crystal, symmetry, case, theory, result, measured
ScInSe2, R-3m, -, r²SCAN's bands fitted to HSE06's (with spin-orbit coupling), "HSE06 band gap of the underlying bands, including spin–orbit coupling 0.44 eV", -
defect chalcopyrite Al₂CdSe₄, -, -, r²SCAN, average volume per atom 26.1 Å^3/atom, volume 25.20 Å³/atom (diffraction)
orthorhombic perovskite RuCaO₃, -, -, r²SCAN+DMFT at 600 K, sensitivity of the electrical resistivity to a factor-of-ten decrease in the assumed scattering rate 18 %; paramagnetic-state electron thermal conductivity at 600 K from dynamical mean-field theory 4.0 W m⁻¹ K⁻¹, -
(010)-oriented BaGe surface, "Cmcm, orthorhombic", -, r²SCAN, vacuum work function 1.63 eV, -
BaCaAg, P21/c, -, GGA-PBEsol, E_form -0.18 eV atom⁻¹, -
Sn₃Fe₂Mn, "Cmmm, orthorhombic", -, r²SCAN, shear modulus 53 GPa; Young's modulus 126 GPa, -
Zr₂Se₃S₃, "Pm, monoclinic", -, r²SCAN, ε_inf 8.56, -
Ni₃As₂O₈, "Cmce, orthorhombic", -, "r²SCAN+DMFT at 600 K with no U on the anions, paramagnetic, at long wavelengths", long-wavelength refractive index from DMFT 1.971, -
Tb4FeGa12, Im-3m, -, r²SCAN, average volume per atom 18.4 Å^3/atom, "volume 18.45 Å³/atom (298 K, diffraction)"
Al₂MgO₄ spinel, "Fd-3m, cubic", temperature: 300, Boltzmann equation in the hybrid HSE06, "mean phonon thermal conductivity at room temperature from Boltzmann transport with the HSE06 hybrid functional 36.16 W m⁻¹ K⁻¹; phonon thermal conductivity κph in the direction where it is lowest, from the Boltzmann equation with HSE06 at room temperature 36.16 W m⁻¹ K⁻¹; κph anisotropy ratio (max/min, 300 K, HSE06-BTE) 1.00; average fractional linewidth Γ/ω at room temperature from the HSE06 phonon BTE 0.80 %; off-diagonal fraction κOD/κL at room temperature from phonon Boltzmann transport at the HSE06 level 3.00 %", "thermal conductivity 15 W/(m K) (spinel, single crystal, 298 K)"
Y4Pd3Ga, Pmm2, -, r²SCAN, E_form -0.86 eV atom⁻¹, -
PtSeS, "P3m1, trigonal", -, r²SCAN+rVV10, E_form -0.43 eV atom⁻¹, -